monoclinic RbSiH2 (C2, no. 5) | DFT (r2SCAN) (remark: without LO-TO splitting) | top zone-centre optical mode: 1939 cm-1
LiCuP2 (C2/m), on the lattice of LiAuP2 | DFT (r2SCAN) | computed direct band gap: 1.352 eV
MgSO4 (I-4), +1% uniaxial strain along [001], other dimensions held | PET-OMat-S (machine-learned potential) | ΔE vs. the undeformed cell: 0.151 meV/atom | uniaxial tensile stress (negative in compression): 0.276 GPa
Sr3Bi2Se6 (R-3m), -0.5% uniaxial strain along [1-100] | MACE-MPA-0+D3(BJ) (machine-learned potential) | ΔE vs. the undeformed cell: 0.127 meV/atom | uniaxial tensile stress (negative in compression): -0.280 GPa
monoclinic BiMg3ClI2 (Pm, no. 6) | DFT (r2SCAN) | electron effective mass m*: 0.24 m_e
Hf2Pt2GaSb (I-42d) | PET-OMAD-S (machine-learned potential) | formation energy: -0.96 eV/atom
tetragonal ScBa2O3F (P4/nmm, no. 129), at the lattice parameters of Ba2YO3F | hybrid DFT (HSE06) | computed direct band gap: 5.410 eV
Rh5InAl4 (P4/mmm) | DFT-PBEsol | atomic volume: 13.8 A^3/atom
rhombohedral ordered ZnSe0.6Te0.4 (R3m, no. 160) | DFT-PBEsol | formation energy: -0.54 eV/atom
RbLaO2 (R-3m) | DFT-PBEsol | hole eff. mass (directional harmonic avg.): 1.248 m_e
trigonal Mo2TaSiC4 (P3m1, no. 156) | DFT (r2SCAN) | atomic volume: 12.5 A^3/atom
rhombohedral AgNi4 (R-3m, no. 166) | hybrid DFT (HSE06) (remark: doubtful) | formation energy: 0.04 eV/atom
orthorhombic CoMo2B2 (Immm, no. 71), +1% isotropic strain within the (001) plane | DFT-PBEsol | frequency of the lowest Γ-point optical mode (negative values denote imaginary frequencies): 215.9 cm-1
orthorhombic Ga2KF7 (Cmmm, no. 65) | PET-MAD-S 1.6 (machine-learned potential) | atomic volume: 12.1 A^3/atom
tetragonal Sn2PdAg (P4/mmm, no. 123) | PET-MAD-S 1.6 (machine-learned potential) (remark: without LO-TO splitting) | top zone-centre optical mode: 118 cm-1
orthorhombic Ti2BiNaO6 (Pmm2, no. 25) | hybrid DFT (HSE06) | computed direct band gap: 4.865 eV [measured: Bi0.5Na0.5TiO3 (rhombohedral perovskite, R3c): band gap 3.3 eV]
tetragonal ZrS (P4/nmm, no. 129), (110) biaxial strain, ε∥ = +1.6%, ε⊥ = 0 | DFT (r2SCAN) | DOS within ~0.2 eV of EF: 0.670 states/eV per atom | ΔE vs. the undeformed cell: 8.468 meV/atom | average in-plane stress (σxx + σyy)/2 (tensile > 0): 4.354 GPa
Hf2Nb3N4 (P-3m1) | DFT-PBEsol | K0: 280 GPa
hexagonal CoB (P63/mmc, no. 194) | DFT (LDA) | DOS within ~0.2 eV of EF: 0.194 states/eV per atom | average vF: 5.386 10⁵ m/s
monoclinic BiLiRbCs (P21/m, no. 11) | DFT (r2SCAN) | atomic volume: 43.5 A^3/atom
In5As2Sb3 (R3m), +1.5% biaxial strain in the (11-20) plane | r2SCAN+D4 | atomic volume: 32.8 A^3/atom
trigonal LuBaO6I (P312, no. 149) | B3LYP | computed direct band gap: 4.389 eV
TiW2Sn (Ama2) | SevenNet-0 (machine-learned potential) (remark: without LO-TO splitting) | top zone-centre optical mode: 253 cm-1
orthorhombic ordered Mg0.5Zn0.5S0.75Te0.25 (Cmmm, no. 65) | AM05 | formation energy: -0.76 eV/atom
MgGeN2 (R3m), -0.5% uniaxial strain along [0001] | HLE17 | computed electronic band gap: 0.51 eV [measured: MgGeN2 (Pna21): band gap 4.28 eV (film, optical transmittance)]
monoclinic Au4ScY (C2/m, no. 12) | SG4 | frequency of the lowest Γ-point optical mode (negative values denote imaginary frequencies): 67.76 cm-1
orthorhombic ordered Mg0.75Zn0.25Te (Pmm2, no. 25) | DFT-PBEsol | atomic volume: 31.9 A^3/atom
Lu2CN2O2 (P63/mmc) | SevenNet-l3i5 (machine-learned potential) | frequency of the lowest Γ-point optical mode (negative values denote imaginary frequencies): 22.26 cm-1
Hf2TiSnC4 (P3m1) | PET-MAD-S 1.6 (machine-learned potential) | frequency of the lowest Γ-point optical mode (negative values denote imaginary frequencies): 72.26 cm-1 | direction-averaged lattice contribution to the thermal conductivity at 300 K: 35.57 W/m·K | phonon thermal conductivity perpendicular to the c-axis at 300 K: 45.01 W/m·K | lattice contribution to the c-axis thermal conductivity at 300 K: 16.70 W/m·K | average κL at 300 K (isotopically pure): 39.01 W/m·K
tetragonal RuCs2ClBr5 (I4mm, no. 107) | DFT-PBEsol (remark: without LO-TO splitting) | top zone-centre optical mode: 300 cm-1
InScB2N4 (I-42m) | DFT-PBEsol | frequency of the lowest Γ-point optical mode (negative values denote imaginary frequencies): 210.3 cm-1 | orientationally averaged electronic relative permittivity εr,∞: 7.933 | isotropically averaged refractive index n(λ → ∞): 2.817 | linear birefringence (e-ray index minus o-ray index): 0.443
tetragonal PtMoO4 (I41md, no. 109), at the lattice parameters of MnPtO4 | DFT (r2SCAN) | mean nearest-neighbour distance: 1.915 Å | average of the 6 shortest interatomic distances from the Mo site: 1.924 Å